DFT results

intermetallic MnAu2Ga (Fm-3m, no. 225), ε_[110] = -1.2%, uniaxial / HISS / computed E_gap 0.00 eV
intermetallic IrCu3 (P6_3/mmc, no. 194) / HSEsol / computed E_gap 0.00 eV
AlB3P4 (Cm, no. 8), +1.6% biaxial strain parallel to (010) / AM05 / computed E_gap 0.24 eV
GaAlAsSb (R3m, no. 160), (0001) biaxial strain, ε∥ = -3%, ε⊥ = 0 / DFT-LDA / computed E_gap 0.00 eV
Mg2Ga3AlO8 (magnesium gallium aluminum oxide) (R3m, no. 160) / GGA-PBEsol / computed E_gap 3.15 eV
Cu2MnSiSe4 (I-42m, no. 121), -0.8% biaxial strain parallel to (001) / HSE / computed E_gap 1.85 eV
Hf3TiRh4As4 (hafnium titanium rhodium arsenide) (P-43m, no. 215) / r2SCAN+rVV10 / computed E_gap 1.06 eV
GaAl4N2P3 (I-4m2, no. 119), -1.6% biaxial strain parallel to (001) / HISS+SOC / computed E_gap 0.78 eV
Cd3PBrI2 (Pm) / MS-PBEl / computed E_gap 1.61 eV
NiC2N2S2 (P-1) / MN15 / computed E_gap 3.81 eV [observed: NiC2N2S2 (C2/m): band gap 2.5 eV (powder, diffuse reflectance)]
Ti2TaGe3 (titanium tantalum germanide) (Pmmm, no. 47) / HSE12s / computed E_gap 0.00 eV
antiperovskite tetramanganese nitride / HSE / computed E_gap 0.00 eV
Cu3Al2NiO6 (copper aluminum nickel oxide) (C2/m, no. 12) / HSE / computed E_gap 0.00 eV
Mn2CSb (P6_3/mmc, no. 194), fixed Nb2CSb cell / HSE / computed E_gap 0.00 eV
intermetallic Au2CuSn (R3m, no. 160) / HISS / computed E_gap 0.00 eV
BaN6 (Fddd), on the lattice of CaN6 / HSE / computed E_gap 4.99 eV